rVV10 gives trigonal Ca2MnI6 [P-31m] a bulk modulus of 17 GPa. DFT-PBEsol predicts that rhombohedral La2RhSe [R-3m] has a bulk modulus of 73 GPa. SevenNet-0+D3(BJ) (machine-learned potential) gives trigonal Mg2GeO4 [P-3m1] a bulk modulus of 115 GPa. Measurements on Mg2GeO4 (Pnma) find a bulk modulus of 124.6 GPa (powder, synchrotron XRD in a diamond-anvil cell). rVV10 gives tetragonal HfTaSe [P4/nmm] a bulk modulus of 71 GPa. rVV10 gives monoclinic MnCoNiSe3 [P2_1/m] (remark: doubtful) a bulk modulus of 38 GPa. DFT-PBEsol gives Na2SnICl3 [Amm2] a bulk modulus of 17 GPa. PET-OMAD-S (machine-learned potential) gives Sc4AsTeSe3 [Cm] a bulk modulus of 60 GPa. DFT-PBEsol gives cubic Sr6HfO8 [Fm-3m] a bulk modulus of 94 GPa. DFT-PBEsol gives monoclinic Au3CuIn [P2_1/c] a bulk modulus of 135 GPa. DFT-r2SCAN gives Ti3CrN4 [R-3m] a bulk modulus of 286 GPa. DFT-PBEsol gives hexagonal PbS [P6_3/mmc] a bulk modulus of 58 GPa. Experimentally, PbS (galena, Fm-3m) has a bulk modulus of 59.3 GPa. DFT-PBEsol predicts that monoclinic KGeF2I [P2_1/m] has a bulk modulus of 11 GPa. DFT-PBEsol gives Al2S2Te [I41md] a bulk modulus of 28 GPa. DFT-PBEsol gives orthorhombic Li3TaO4 [Pmn2_1] a bulk modulus of 44 GPa. PET-OMat-S (machine-learned potential) predicts that La2Sc2HfZrPt4 [C222] has a bulk modulus of 102 GPa. PET-OMat-S (machine-learned potential) predicts that monoclinic MgAgInS3 [Cm] has a bulk modulus of 51 GPa. DFT-PBEsol predicts that trigonal TiNb3C2As2 [P3m1] has a bulk modulus of 214 GPa. rVV10 predicts that trigonal SnPtS2Te2 [P3m1] (remark: doubtful: it relaxed to a cell whose proportions differ from the given one's by over 8%) has a bulk modulus of 43 GPa. PET-OMAD-S (machine-learned potential) predicts that tetragonal CaPtAuAl2 [P4/nmm] has a bulk modulus of 96 GPa. MACE-MPA-0 (machine-learned potential) predicts that orthorhombic Ca3MgS3O [Amm2] has a bulk modulus of 52 GPa. PET-OMat-S (machine-learned potential) gives orthorhombic Co4IrPtCu4Al6 [Fmm2] a bulk modulus of 164 GPa. SevenNet-0+D3(BJ) (machine-learned potential) predicts that CsRbLi2SiO4 [P-1] has a bulk modulus of 49 GPa. DFT-r2SCAN predicts that orthorhombic Ag2RhAu [Cmmm] has a bulk modulus of 141 GPa. Stillinger-Weber (force field) gives monoclinic Cd5HgS3TeSe2 [Cm] a bulk modulus of 55 GPa. PET-MAD-S 1.6 (machine-learned potential) gives hexagonal Ti3Ir2In3 [P-62m] a bulk modulus of 139 GPa. PET-OMat-S (machine-learned potential) gives triclinic ordered AgAlSTe0.5Se0.5 [P1] a bulk modulus of 52 GPa. Stillinger-Weber (force field) gives Cd6S5Se [Cm] a bulk modulus of 60 GPa. PET-MAD-S 1.6 (machine-learned potential) gives orthorhombic ordered Y2PTe0.75Se0.25 [Imm2] a bulk modulus of 64 GPa. DFT-r2SCAN gives orthorhombic Au4LiPd2 [Immm] a bulk modulus of 137 GPa. MACE-MPA-0 (machine-learned potential) gives orthorhombic CaMgB8 [Pmn2_1] a bulk modulus of 164 GPa. PET-MAD-S 1.6 (machine-learned potential) gives tetragonal ordered Mg2Hf0.25Zr0.75Pb [I4/mmm] a bulk modulus of 58 GPa. DFT-PBEsol predicts that tetragonal Zr4RuRh [P4/mmm] has a bulk modulus of 148 GPa.